According to r2SCAN+U, ZrMn3Ba4O12 in R-3m has a cell volume per atom of 13.4 Å³ per atom. According to r2SCAN+U, Pd3MnO6 in Cmmm has a cell volume per atom of 11.2 Å³ per atom. At the r2SCAN meta-GGA level, Zn3BeS4 in P-43m shows a cell volume per atom of 18.2 Å³ per atom. At the r2SCAN+U level, CaCo3P4O14 in P21/c shows a cell volume per atom of 11.3 Å³ per atom. According to r2SCAN meta-GGA, Sc2Se2S in Immm has a cell volume per atom of 23.2 Å³ per atom. At the r2SCAN+U level, Cr2MoO6 in P42/mnm shows a cell volume per atom of 10.3 Å³ per atom. At the r2SCAN+U level, IrScFeO6 in P-31c shows a cell volume per atom of 10.8 Å³ per atom. At the r2SCAN meta-GGA level, WBa3O5Cl2 in Cmcm shows a cell volume per atom of 21.1 Å³ per atom. Experiment gives UK2Te3 (C2/m) a volume of 37.38 Å³/atom (diffraction). At the r2SCAN+rVV10 level, UK2Te3 in C2/m shows a cell volume per atom of 37.3 Å³ per atom. According to r2SCAN+rVV10, Ba5SrTe6 in C2/m has a cell volume per atom of 42.1 Å³ per atom. In the lab, Zn3(BO3)(PO4) (Cm) shows a volume of 10.90 Å³/atom (diffraction). According to r2SCAN meta-GGA, Zn3(BO3)(PO4) in Cm has a cell volume per atom of 10.9 Å³ per atom. As measured, ULa6O12 (R-3) has a volume of 16.62 Å³/atom (diffraction). According to r2SCAN meta-GGA, ULa6O12 in R-3 has a cell volume per atom of 16.7 Å³ per atom.